Relaxed structures from a DFT study of Co on Zr's site in PbZrO3 (Pbam)

They can include metastable forms and reference structures, such as a clean host or a free molecule. Learned potentials proposed many of the starting structures, and made any amorphous part.

A periodic cell (CoO96Pb32Zr31, atomic moments summing to 1 μB), relaxed in r2SCAN:
160
Lattice="0 11.8259 -8.2202 0 -11.8259 -8.2202 -11.8314 0 -8.2202" pbc="T T T"
O -8.896 0.038 -22.425
O -11.824 0.062 -22.264
Pb -10.666 1.679 -20.708
O -10.536 -1.848 -20.554
O -5.926 -0.002 -18.881
O -8.841 -0.027 -18.607
Zr -10.404 -7.392 -18.465
Zr -10.283 -1.467 -18.479
Zr -7.454 1.466 -18.499
Zr -10.411 4.444 -18.509
O -9.078 -3.116 -18.303
O -6.124 -2.81 -18.255
O -11.631 2.806 -18.301
O -8.68 3.117 -18.349
O -5.703 2.795 -18.241
Pb -7.147 -1.51 -16.457
O -10.088 4.7 -16.453
O -7.692 -4.793 -16.43
O -10.639 -1.126 -16.424
O -4.767 -1.14 -16.432
O -7.102 1.145 -16.436
Pb -10.623 1.521 -16.443
Pb -4.708 1.519 -16.445
Pb -7.677 4.406 -16.44
O -7.691 7.01 -16.433
Pb -10.081 7.462 -16.445
Pb -10.605 -10.14 -16.348
Pb -7.738 -7.415 -16.325
O -10.145 -7.184 -16.314
Pb -10.119 -4.552 -16.295
O -9.055 -3.121 -14.622
O -3.14 -3.078 -14.639
O -6.092 -2.865 -14.636
O -11.62 2.777 -14.581
O -5.71 2.798 -14.622
O -8.676 3.099 -14.597
O -2.713 3.126 -14.576
O -9.039 8.768 -14.646
O -11.482 -8.835 -14.528
O -8.79 -8.657 -14.466
Zr -7.442 -10.374 -14.365
Co -10.314 -7.387 -14.37
Zr -4.503 -7.376 -14.374
Zr -7.33 -4.425 -14.38
Zr -10.285 -1.494 -14.362
Zr -4.401 -1.486 -14.369
Zr -1.591 1.418 -14.367
Zr -7.456 1.464 -14.368
Zr -10.416 4.443 -14.367
Zr -4.482 4.426 -14.379
Zr -7.342 7.363 -14.38
Zr -10.295 10.383 -14.386
O -11.721 -6.032 -14.29
O -5.975 -5.956 -14.254
O -9.028 -5.983 -14.164
O -8.888 -0.002 -14.214
O -3.002 0.028 -14.244
O -5.903 5.903 -14.23
O -2.991 -5.889 -13.999
O -5.956 -0.037 -13.981
O -8.882 5.902 -14.02
O -2.931 5.902 -14.015
O -10.273 -7.61 -12.438
Pb -7.789 -7.449 -12.413
Pb -10.103 -4.625 -12.403
Pb -1.729 4.406 -12.36
Pb -4.074 7.353 -12.358
Pb -4.746 -10.367 -12.304
O -7.224 -9.961 -12.326
O -4.297 -7.757 -12.324
Pb -1.814 -7.408 -12.3
Pb -4.107 -4.465 -12.305
O -7.601 -4.189 -12.349
O -1.62 -4.072 -12.323
O -10.534 -1.887 -12.319
O -4.586 -1.837 -12.321
Pb -1.117 -1.473 -12.266
Pb -7.081 -1.427 -12.274
Pb -10.687 1.486 -12.313
Pb -4.774 1.487 -12.27
O -7.243 1.849 -12.318
O -1.316 1.85 -12.34
O -10.228 4.087 -12.299
O -4.289 4.072 -12.329
Pb -7.717 4.454 -12.314
Pb -10.02 7.42 -12.257
O -7.562 7.708 -12.326
O -4.609 10.004 -12.328
Pb -7.063 10.329 -12.311
O -2.978 -5.893 -10.667
O -8.934 -5.884 -10.612
O -5.95 -0.026 -10.637
O -0.035 -0.048 -10.613
O -8.889 5.89 -10.588
O -2.97 5.92 -10.649
O -8.882 0.008 -10.477
O -5.919 -5.924 -10.379
O -0.015 -5.944 -10.392
O -2.989 0.018 -10.427
O -5.925 5.902 -10.435
O -0.02 5.89 -10.415
Zr -1.531 -10.364 -10.262
Zr -4.487 -7.382 -10.256
Zr -7.356 -4.47 -10.291
Zr -1.415 -4.46 -10.267
Zr -10.286 -1.47 -10.275
Zr -4.372 -1.482 -10.265
Zr -1.513 1.442 -10.279
Zr -7.471 1.481 -10.258
Zr -4.488 4.45 -10.282
Zr -7.352 7.374 -10.251
Zr -1.422 7.362 -10.27
Zr -4.38 10.354 -10.267
O -2.73 -8.704 -10.07
O -11.603 2.771 -10.063
O -5.694 2.778 -10.06
O -9.023 -3.054 -9.956
O -3.137 -3.099 -10.009
O -6.113 -2.837 -10.042
O -0.195 -2.832 -10.027
O -8.692 3.099 -10.01
O -2.757 3.085 -10.029
O -3.135 8.741 -10.047
O -0.168 8.975 -9.969
O -1.155 -10.54 -8.182
Pb -1.655 -7.471 -8.171
O -4.108 -7.079 -8.209
O -1.759 -4.816 -8.211
Pb -4.139 -4.416 -8.186
Pb -7.126 -1.567 -8.226
Pb -1.177 -1.561 -8.208
O -4.729 -1.155 -8.211
O -10.634 -1.108 -8.218
O -7.145 1.189 -8.205
O -1.17 1.169 -8.212
Pb -4.707 1.537 -8.214
Pb -1.751 4.357 -8.225
O -4.134 4.766 -8.216
O -1.791 7.038 -8.212
Pb -4.159 7.424 -8.218
Pb -1.17 10.278 -8.227
O -0.13 -2.907 -6.458
O -3.09 -3.106 -6.376
O -6.09 -2.842 -6.408
O -5.774 2.846 -6.419
O -2.783 3.079 -6.4
O -0.179 9.007 -6.439
Zr -1.333 -4.547 -6.159
Zr -4.359 -1.498 -6.163
Zr -1.541 1.45 -6.154
Zr -1.419 7.378 -6.154
O -2.987 0.008 -6.009
O -0.02 5.893 -6.021
O -0.04 -0.067 -5.782
O -5.954 0.009 -5.799
O -1.546 -4.142 -4.119
Pb -1.143 -1.483 -4.109
O -1.337 1.825 -4.1
O -0.047 -0.049 -2.434
O -2.992 0.03 -2.164

A periodic cell (CoO96Pb32Zr31, charge +2, atomic moments summing to 2.8 μB), relaxed in r2SCAN with forces of up to 0.11 eV/Å left:
160
Lattice="0 11.8259 -8.2202 0 -11.8259 -8.2202 -11.8314 0 -8.2202" pbc="T T T"
O -8.858 0.015 -22.423
O -11.745 0.171 -22.276
O -10.521 -1.827 -20.554
Pb -10.667 1.51 -20.514
O -11.784 0.049 -18.887
O -5.923 0.014 -18.885
O -11.82 5.925 -18.656
O -11.814 -5.907 -18.605
O -8.849 -0.011 -18.647
Zr -10.39 -7.388 -18.491
Zr -10.284 -1.467 -18.471
Zr -7.442 1.478 -18.502
Zr -10.404 4.453 -18.522
O -8.678 3.125 -18.362
O -11.631 2.823 -18.301
O -9.095 -3.124 -18.243
O -6.122 -2.806 -18.241
O -5.703 2.818 -18.24
Pb -7.143 -1.495 -16.473
Pb -4.712 1.529 -16.453
Pb -7.663 4.407 -16.454
O -10.078 4.724 -16.463
Pb -10.607 -10.285 -16.408
Pb -7.678 -7.407 -16.352
O -7.717 -4.812 -16.428
Pb -10.074 -4.507 -16.364
O -10.653 -1.116 -16.435
O -4.771 -1.113 -16.433
O -7.101 1.158 -16.438
Pb -10.628 1.53 -16.447
O -7.685 7.01 -16.432
Pb -10.07 7.449 -16.448
O -10.062 -6.999 -16.299
O -6.103 -2.849 -14.655
O -9.043 8.77 -14.655
O -11.42 -8.591 -14.639
O -9.085 -3.15 -14.635
O -3.148 -3.078 -14.644
O -11.626 2.8 -14.603
O -5.696 2.811 -14.616
O -8.662 3.125 -14.588
O -2.67 3.136 -14.566
O -8.763 -8.621 -14.516
Zr -7.459 -10.349 -14.373
Zr -4.495 -7.363 -14.377
Co -10.275 -7.327 -14.382
Zr -7.316 -4.411 -14.377
Zr -10.288 -1.484 -14.375
Zr -4.418 -1.496 -14.371
Zr -7.454 1.471 -14.37
Zr -10.41 4.448 -14.381
Zr -4.465 4.44 -14.377
Zr -7.331 7.378 -14.383
Zr -10.295 10.382 -14.382
O -11.657 -5.947 -14.254
O -5.957 -5.934 -14.26
Zr -1.613 1.375 -14.345
O -8.887 0.005 -14.226
O -3.002 0.002 -14.228
O -11.827 5.923 -14.239
O -5.9 5.905 -14.227
O -9.006 -6.005 -14.102
O -2.966 -5.887 -13.998
O -5.952 -0.019 -13.968
O -8.878 5.918 -14.006
O -2.909 5.922 -14.02
O -10.25 -7.613 -12.457
Pb -7.781 -7.454 -12.394
Pb -10.103 -4.589 -12.376
O -7.587 -4.166 -12.351
Pb -1.713 4.404 -12.369
Pb -7.693 4.461 -12.355
Pb -4.056 7.374 -12.364
Pb -7.07 10.365 -12.351
Pb -4.745 -10.352 -12.335
O -7.218 -9.944 -12.332
O -4.279 -7.743 -12.325
Pb -1.8 -7.404 -12.32
Pb -4.114 -4.459 -12.302
O -1.614 -4.042 -12.329
O -10.524 -1.866 -12.323
O -4.598 -1.846 -12.32
Pb -7.084 -1.418 -12.255
Pb -10.681 1.467 -12.323
Pb -4.791 1.496 -12.283
O -7.249 1.865 -12.316
O -1.287 1.891 -12.346
O -10.234 4.096 -12.302
O -4.267 4.089 -12.33
Pb -10.022 7.388 -12.302
O -7.567 7.733 -12.321
O -4.594 10.014 -12.33
Pb -1.138 -1.564 -12.217
O -2.95 -5.885 -10.674
O -8.908 -5.883 -10.621
O -5.94 -0.006 -10.638
O -8.876 5.899 -10.605
O -2.954 5.937 -10.641
O -5.892 -5.9 -10.38
O -8.894 0.035 -10.442
O -2.94 -0.014 -10.442
O -5.909 5.92 -10.431
Zr -1.528 -10.353 -10.268
Zr -4.479 -7.371 -10.264
Zr -7.342 -4.458 -10.289
Zr -1.416 -4.462 -10.265
Zr -10.285 -1.472 -10.278
Zr -4.375 -1.478 -10.262
Zr -7.467 1.504 -10.254
Zr -1.534 1.464 -10.277
Zr -4.476 4.461 -10.287
Zr -7.332 7.373 -10.268
Zr -1.412 7.369 -10.274
Zr -4.382 10.366 -10.274
O -2.715 -8.685 -10.054
O -0.25 -2.749 -10.093
O -3.149 -3.102 -10.012
O -9.02 -3.047 -9.956
O -6.116 -2.819 -10.041
O -11.592 2.79 -10.025
O -5.704 2.81 -10.048
O -8.707 3.106 -9.962
O -2.758 3.092 -10.027
O -3.122 8.764 -10.039
O -0.16 8.998 -9.966
Pb -1.204 10.262 -8.25
O -1.145 -10.517 -8.165
Pb -1.668 -7.485 -8.186
O -4.084 -7.065 -8.21
O -1.734 -4.787 -8.213
Pb -4.132 -4.399 -8.182
Pb -7.131 -1.54 -8.221
Pb -1.223 -1.549 -8.175
O -4.725 -1.142 -8.213
O -10.642 -1.043 -8.22
O -7.137 1.194 -8.204
O -1.167 1.162 -8.225
Pb -4.714 1.554 -8.2
Pb -1.745 4.369 -8.221
O -4.122 4.787 -8.218
O -1.776 7.058 -8.214
Pb -4.151 7.431 -8.238
O -3.088 -3.092 -6.384
O -0.156 -2.853 -6.439
O -6.089 -2.826 -6.404
O -5.756 2.854 -6.415
O -2.774 3.091 -6.41
O -0.196 9.052 -6.431
Zr -1.32 -4.522 -6.161
Zr -4.357 -1.483 -6.166
Zr -1.537 1.468 -6.156
Zr -1.418 7.384 -6.164
O -2.968 0.011 -6.016
O -5.939 0.033 -5.798
O -0.018 -0.036 -5.783
O -1.545 -4.1 -4.119
Pb -1.148 -1.48 -4.121
O -1.33 1.837 -4.1
O -0.022 -0.011 -2.422
O -2.981 0.04 -2.148

A periodic cell (CoO96Pb32Zr31, charge +5), relaxed in r2SCAN:
160
Lattice="0 11.8259 -8.2202 0 -11.8259 -8.2202 -11.8314 0 -8.2202" pbc="T T T"
Zr -10.311 -1.499 -22.542
O -9.19 0.332 -22.126
Pb -10.762 1.562 -20.881
O -10.305 3.775 -20.608
O -10.513 -1.884 -20.526
O -11.494 0.401 -19.143
O -11.43 6.244 -18.984
O -5.809 0.028 -18.849
O -11.703 -5.793 -18.605
O -8.668 -0.165 -18.608
Zr -10.229 -1.488 -18.499
Zr -7.434 1.477 -18.489
Zr -10.357 4.4 -18.478
Zr -10.405 -7.392 -18.407
O -11.672 -8.998 -18.263
O -9.104 -3.161 -18.303
O -6.161 -2.783 -18.277
O -5.756 2.849 -18.222
O -8.792 3.016 -18.245
O -11.823 3.071 -18.091
O -10.662 -1.122 -16.464
Pb -4.725 1.506 -16.469
O -10.085 4.82 -16.467
Pb -10.508 -10.184 -16.439
O -7.689 -4.869 -16.392
Pb -7.147 -1.484 -16.443
O -4.695 -1.185 -16.441
O -7.092 1.126 -16.426
Pb -10.572 1.532 -16.428
Pb -7.671 4.387 -16.365
O -7.695 7.062 -16.443
Pb -7.747 -7.456 -16.348
Pb -10.117 -4.554 -16.302
Pb -10.077 7.417 -16.349
O -10.193 -7.135 -16.25
O -8.942 -3.051 -14.744
O -3.038 -3.015 -14.686
O -5.983 -2.935 -14.611
O -11.605 2.754 -14.609
O -5.685 2.759 -14.582
O -8.681 3.092 -14.617
O -2.628 3.215 -14.566
O -8.937 8.886 -14.595
O -11.356 -9.095 -14.505
Zr -1.6 1.44 -14.465
O -8.7 -8.551 -14.447
Zr -4.524 -7.352 -14.406
Zr -7.317 -4.36 -14.384
Zr -10.31 -1.559 -14.415
Zr -4.378 -1.481 -14.36
Zr -7.482 1.41 -14.363
Zr -4.539 4.44 -14.42
Zr -7.461 -10.338 -14.341
Zr -10.425 4.458 -14.347
O -5.951 5.86 -14.261
Zr -7.339 7.386 -14.334
Co -10.413 -7.499 -14.195
O -6.124 -6.062 -14.221
O -8.946 -0.014 -14.183
O -3.034 0.104 -14.229
O -3.022 -5.864 -14.052
O -8.895 5.924 -14.077
O -5.962 -0.066 -14.019
O -2.95 5.877 -13.964
O -0.093 0.085 -13.888
O -9.378 -5.84 -13.791
Pb -1.82 4.43 -12.656
Pb -7.661 -7.415 -12.5
Pb -1.81 -7.412 -12.395
Pb -10.637 1.474 -12.383
Pb -4.779 1.483 -12.389
O -4.165 4.012 -12.35
Pb -4.736 -10.308 -12.349
O -7.178 -9.967 -12.299
O -4.305 -7.734 -12.35
O -7.646 -4.113 -12.332
O -1.617 -4.082 -12.332
O -10.464 -2.313 -12.345
O -4.491 -1.82 -12.311
O -7.255 1.8 -12.321
O -1.338 2.26 -12.33
O -10.218 4.138 -12.295
Pb -7.758 4.409 -12.33
Pb -4.194 7.469 -12.256
O -7.486 7.664 -12.286
O -4.587 9.944 -12.326
Pb -4.099 -4.443 -12.224
Pb -1.213 -1.584 -12.236
Pb -7.093 -1.426 -12.199
Pb -7.092 10.321 -12.158
Pb -9.907 -4.479 -12.065
Pb -10.031 7.363 -12.146
O -11.733 -0.059 -10.758
O -2.479 5.505 -10.801
O -8.787 -5.996 -10.745
O -2.873 -5.952 -10.648
O -5.852 0.023 -10.576
O -8.785 -0.141 -10.516
O -8.79 5.825 -10.545
O -5.794 -5.848 -10.396
O -2.699 -0.132 -10.445
O -5.673 6.035 -10.432
Zr -4.452 -7.413 -10.27
Zr -1.406 -4.451 -10.254
Zr -4.303 -1.426 -10.276
Zr -7.465 1.456 -10.253
Zr -4.445 4.368 -10.284
Zr -1.359 7.367 -10.326
Zr -4.354 10.35 -10.252
Zr -7.268 -4.489 -10.229
Zr -10.305 -1.484 -10.217
Zr -1.49 1.554 -10.245
Zr -7.283 7.311 -10.217
O -2.805 -8.82 -10.092
O -9.182 -3.278 -10.124
O -6.121 -2.807 -10.07
O -0.299 -2.64 -10.125
O -5.786 2.874 -10.051
O -3.218 8.541 -10.147
O -3.181 -3.16 -10.033
O -8.779 3.01 -10.014
O -0.255 9.052 -9.995
O -2.932 2.868 -9.827
O -1.725 7.034 -8.279
O -1.151 -10.63 -8.203
Pb -1.642 -7.38 -8.217
O -4.097 -7.089 -8.21
O -1.719 -4.85 -8.202
Pb -4.205 -4.388 -8.228
Pb -7.05 -1.554 -8.192
Pb -1.247 -1.524 -8.186
O -4.679 -1.173 -8.221
O -10.572 -1.14 -8.197
O -1.106 1.045 -8.244
O -7.258 1.187 -8.174
Pb -4.694 1.552 -8.209
Pb -1.716 4.37 -8.191
O -4.134 4.815 -8.244
Pb -4.169 7.431 -8.18
Pb -1.228 10.256 -8.192
O -0.043 -3.038 -6.513
O -5.992 -2.926 -6.473
O -3.062 -3.1 -6.392
O -5.763 2.813 -6.386
O -2.786 3.051 -6.41
O -0.135 9.019 -6.39
Zr -1.525 1.434 -6.164
Zr -1.432 7.379 -6.174
Zr -1.474 -4.41 -6.139
Zr -4.404 -1.47 -6.147
O -2.992 0.009 -6.021
O -0.078 5.848 -6.036
O -6.032 -0.061 -5.849
O -0.241 -6.506 -5.727
O -0.018 -0.141 -5.731
O -1.605 -4.068 -4.12
O -1.321 1.791 -4.127
Pb -1.256 -1.436 -4.03
O -2.804 -0.149 -2.191
Zr -1.506 1.476 -2.074

A periodic cell (CoO96Pb32Zr31, charge +4, atomic moments summing to 1 μB), relaxed in r2SCAN:
160
Lattice="0 11.8259 -8.2202 0 -11.8259 -8.2202 -11.8314 0 -8.2202" pbc="T T T"
Zr -10.316 -1.485 -22.559
O -9.197 0.365 -22.108
Pb -10.832 1.567 -20.93
O -10.364 3.798 -20.683
O -10.495 -1.879 -20.537
O -11.403 0.407 -19.11
O -11.485 6.226 -19.025
O -5.81 0.066 -18.861
O -11.731 -5.809 -18.579
O -8.623 -0.187 -18.585
Zr -10.401 -7.395 -18.49
Zr -10.229 -1.464 -18.509
Zr -7.427 1.491 -18.501
Zr -10.36 4.396 -18.494
O -9.119 -3.155 -18.301
O -6.166 -2.769 -18.297
O -8.805 3.022 -18.304
O -11.678 -8.981 -18.245
O -5.77 2.876 -18.213
Pb -10.545 -10.2 -16.459
Pb -7.16 -1.457 -16.467
O -4.721 -1.16 -16.453
O -10.662 -1.089 -16.476
Pb -10.587 1.522 -16.479
Pb -4.726 1.537 -16.455
O -10.101 4.805 -16.491
O -7.699 7.057 -16.457
Pb -7.704 -7.449 -16.386
O -7.707 -4.877 -16.397
O -7.109 1.148 -16.43
Pb -10.148 -4.56 -16.292
Pb -7.646 4.397 -16.349
Pb -10.078 7.435 -16.337
O -10.13 -7.118 -16.209
O -8.945 -3.034 -14.77
O -3.039 -3.003 -14.724
O -11.402 -9.046 -14.585
O -5.987 -2.942 -14.638
O -11.602 2.757 -14.634
O -5.684 2.769 -14.604
O -8.667 3.121 -14.605
O -2.669 3.176 -14.563
O -8.939 8.878 -14.617
O -8.705 -8.524 -14.46
Zr -1.647 1.422 -14.464
Zr -4.54 -7.337 -14.394
Zr -7.332 -4.353 -14.399
Zr -10.322 -1.551 -14.436
Zr -4.405 -1.494 -14.371
Zr -7.479 1.424 -14.369
Zr -10.436 4.457 -14.372
Zr -4.486 4.457 -14.389
Zr -7.46 -10.339 -14.344
Co -10.409 -7.44 -14.308
O -3.061 0.074 -14.276
O -5.989 5.834 -14.281
Zr -7.331 7.396 -14.348
O -6.144 -6.061 -14.212
O -8.953 0.004 -14.176
O -3.034 -5.848 -14.061
O -8.911 5.933 -14.104
O -5.975 -0.056 -14.017
O -0.045 0.06 -14.014
O -2.962 5.923 -14.041
O -9.343 -5.805 -13.809
Pb -7.655 -7.402 -12.517
Pb -1.647 4.451 -12.522
Pb -1.826 -7.433 -12.392
O -10.456 -2.328 -12.368
Pb -10.638 1.442 -12.42
Pb -4.791 1.541 -12.389
O -1.29 1.911 -12.392
Pb -7.695 4.459 -12.379
Pb -4.723 -10.283 -12.342
O -7.17 -9.949 -12.311
O -4.312 -7.74 -12.349
O -7.651 -4.102 -12.342
O -1.629 -4.035 -12.334
O -4.479 -1.821 -12.319
Pb -1.213 -1.583 -12.253
O -7.241 1.841 -12.325
O -4.331 4.084 -12.334
O -10.254 4.152 -12.311
O -7.541 7.669 -12.303
O -4.586 9.988 -12.332
Pb -4.124 -4.449 -12.216
Pb -7.107 -1.403 -12.202
Pb -10.032 7.392 -12.184
Pb -4.134 7.361 -12.204
Pb -7.069 10.328 -12.166
Pb -9.908 -4.466 -12.063
O -8.818 -5.98 -10.775
O -11.722 -0.048 -10.789
O -2.894 -5.924 -10.689
O -5.862 0.029 -10.6
O -8.82 5.832 -10.551
O -2.836 5.837 -10.589
O -8.782 -0.14 -10.549
O -5.808 -5.844 -10.421
O -2.705 -0.148 -10.415
O -5.801 6.004 -10.437
Zr -1.508 -10.322 -10.294
Zr -1.414 -4.445 -10.265
Zr -4.318 -1.426 -10.28
Zr -7.469 1.474 -10.259
Zr -1.497 1.54 -10.309
Zr -4.477 4.432 -10.298
Zr -1.384 7.379 -10.308
Zr -4.356 10.382 -10.262
O -2.826 -8.823 -10.154
Zr -4.438 -7.4 -10.245
Zr -7.268 -4.479 -10.239
Zr -10.313 -1.482 -10.228
Zr -7.334 7.344 -10.217
O -9.195 -3.284 -10.137
O -6.136 -2.797 -10.084
O -0.307 -2.627 -10.143
O -3.167 8.663 -10.111
O -3.19 -3.152 -10.025
O -5.802 2.856 -10.015
O -2.887 2.94 -9.96
O -8.794 3.017 -10
O -0.006 3.075 -9.955
O -0.271 9.091 -10.016
O -1.101 1.065 -8.271
O -1.674 7.078 -8.252
O -1.155 -10.658 -8.231
O -4.092 -7.08 -8.222
O -1.73 -4.843 -8.224
Pb -4.194 -4.397 -8.196
Pb -7.046 -1.529 -8.187
Pb -1.277 -1.507 -8.212
O -10.536 -1.165 -8.218
O -4.698 -1.154 -8.225
O -7.262 1.184 -8.181
Pb -4.72 1.594 -8.227
Pb -1.772 4.364 -8.217
O -4.18 4.745 -8.214
Pb -4.121 7.437 -8.228
Pb -1.258 10.264 -8.194
Pb -1.567 -7.345 -8.089
O -0.048 -3.009 -6.552
O -5.986 -2.924 -6.478
O -3.033 -3.049 -6.436
O -5.774 2.818 -6.387
O -2.771 3.067 -6.408
O -0.128 9.022 -6.376
Zr -1.473 -4.399 -6.161
Zr -1.52 1.443 -6.184
Zr -1.433 7.384 -6.169
Zr -4.393 -1.467 -6.143
O -0.109 -6.404 -6.042
O -2.985 0.018 -6.035
O -0.08 5.853 -6.034
O -6.056 -0.058 -5.871
O -0.013 -0.129 -5.725
O -1.597 -4.107 -4.137
O -1.312 1.8 -4.145
Pb -1.283 -1.417 -4.008
O -2.795 -0.13 -2.22

A periodic cell (CoO96Pb32Zr31, charge +7, atomic moments summing to 1.9 μB), relaxed in r2SCAN:
160
Lattice="0 11.8259 -8.2202 0 -11.8259 -8.2202 -11.8314 0 -8.2202" pbc="T T T"
Zr -10.326 -1.461 -22.564
O -9.171 0.423 -22.017
Pb -10.806 1.552 -20.913
O -10.296 3.733 -20.639
O -10.479 -1.875 -20.531
O -11.371 0.44 -19.061
O -5.832 0.136 -18.961
O -11.366 6.256 -19.006
O -8.586 -0.189 -18.604
O -11.73 -5.829 -18.549
Zr -10.224 -1.423 -18.526
Zr -7.407 1.538 -18.508
Zr -10.371 4.347 -18.471
O -6.178 -2.742 -18.326
O -11.682 -8.968 -18.228
O -9.125 -3.154 -18.214
O -8.902 2.923 -18.149
O -5.833 2.94 -18.101
Pb -10.577 -10.199 -16.482
Pb -7.192 -1.434 -16.53
O -10.646 -1.092 -16.481
O -4.773 -1.134 -16.467
Pb -10.571 1.48 -16.493
O -10.099 4.877 -16.509
O -7.7 7.099 -16.489
O -7.612 -4.862 -16.366
Pb -10.068 -4.475 -16.441
O -7.137 1.136 -16.444
Pb -4.722 1.532 -16.439
Pb -7.599 4.38 -16.404
Pb -10.12 7.434 -16.294
O -10.24 -7.02 -16.056
O -8.965 -3.083 -14.762
O -3.001 -2.942 -14.778
O -11.403 -8.979 -14.579
O -5.941 -3.018 -14.561
O -0.128 -2.783 -14.591
O -11.624 2.78 -14.626
O -5.698 2.768 -14.597
O -8.63 3.175 -14.582
O -8.955 8.882 -14.558
O -8.707 -8.379 -14.49
Zr -1.654 1.426 -14.461
O -2.677 3.191 -14.529
Zr -7.405 -10.331 -14.371
Co -10.444 -7.382 -14.366
Zr -7.352 -4.346 -14.384
Zr -10.337 -1.551 -14.444
Zr -4.42 -1.499 -14.377
Zr -7.49 1.415 -14.384
Zr -10.455 4.477 -14.434
Zr -4.486 4.461 -14.39
Zr -7.339 7.401 -14.382
Zr -4.554 -7.385 -14.349
O -3.076 0.088 -14.289
O -6.054 5.789 -14.289
O -8.975 0.006 -14.177
O -3.102 -5.808 -14.078
O -8.964 5.998 -14.136
O -5.99 -0.04 -14.013
O -0.02 0.099 -14.025
O -3.007 5.954 -14.02
O -6.396 -6.262 -13.887
O -9.395 -5.863 -13.716
Pb -7.918 -7.398 -12.692
Pb -7.625 4.43 -12.567
Pb -1.64 4.429 -12.554
Pb -10.649 1.418 -12.454
Pb -1.833 -7.432 -12.376
O -10.492 -2.293 -12.381
Pb -4.801 1.511 -12.432
O -1.249 1.912 -12.387
O -10.236 4.177 -12.361
O -7.314 -9.474 -12.301
O -4.262 -7.764 -12.328
O -7.752 -4.074 -12.334
O -1.633 -4.026 -12.335
O -4.45 -1.767 -12.319
O -7.269 1.86 -12.319
O -4.417 4.101 -12.325
Pb -10.027 7.442 -12.297
O -7.587 7.613 -12.299
O -4.575 10.016 -12.337
Pb -4.135 -4.438 -12.158
Pb -1.244 -1.606 -12.241
Pb -7.134 -1.389 -12.19
Pb -4.087 7.354 -12.24
Pb -7.076 10.308 -12.214
Pb -9.958 -4.406 -12.065
O -8.586 -6.267 -10.964
O -11.721 -0.047 -10.768
O -2.882 -5.923 -10.673
O -8.779 -0.164 -10.565
O -5.873 0.063 -10.564
O -2.845 5.853 -10.55
O -5.75 -5.797 -10.416
O -2.708 -0.141 -10.41
Zr -10.392 4.429 -10.403
O -8.809 5.793 -10.351
O -5.789 6.024 -10.384
Zr -1.504 -10.324 -10.294
Zr -4.46 -7.411 -10.261
Zr -7.249 -4.475 -10.263
Zr -1.399 -4.456 -10.269
Zr -4.314 -1.415 -10.28
Zr -7.493 1.47 -10.262
Zr -1.509 1.543 -10.297
Zr -4.475 4.444 -10.303
Zr -1.37 7.385 -10.308
Zr -4.378 10.383 -10.276
O -9.244 -3.388 -10.171
Zr -10.329 -1.487 -10.218
Zr -7.318 7.341 -10.245
O -2.807 -8.799 -10.1
O -6.156 -2.788 -10.136
O -0.294 -2.636 -10.135
O -3.127 8.712 -10.109
O -3.193 -3.145 -10.032
O -0.059 3.121 -9.951
O -0.258 9.084 -10.003
O -5.897 2.93 -9.916
O -2.949 2.917 -9.933
O -8.868 2.98 -9.894
Pb -7.582 4.39 -8.371
O -1.129 1.077 -8.27
Pb -4.662 1.614 -8.282
O -1.654 7.077 -8.259
Pb -4.114 7.431 -8.263
O -1.176 -10.643 -8.226
Pb -1.636 -7.386 -8.208
O -4.083 -7.066 -8.219
O -1.753 -4.835 -8.228
Pb -4.152 -4.435 -8.209
Pb -1.271 -1.55 -8.223
Pb -7.058 -1.541 -8.212
O -10.479 -1.15 -8.215
O -4.726 -1.165 -8.207
O -7.374 1.149 -8.15
Pb -1.805 4.395 -8.199
O -4.261 4.771 -8.172
Pb -1.31 10.237 -8.17
O -0.015 -3.05 -6.61
O -5.789 2.821 -6.465
O -2.995 -3.037 -6.405
O -6.023 -2.877 -6.41
O -2.827 3.07 -6.391
Zr -1.4 -4.478 -6.169
Zr -4.349 -1.533 -6.159
Zr -1.522 1.448 -6.202
Zr -1.468 7.388 -6.165
O -0.096 5.872 -6.058
O -0.154 -6.331 -5.955
O -3.051 0.074 -5.971
O -0.036 -0.139 -5.743
O -6.069 0.04 -5.728
Pb -4.528 1.388 -4.182
O -1.559 -4.123 -4.137
O -1.335 1.804 -4.147
Pb -1.294 -1.443 -3.997
O -2.858 -0.071 -2.274
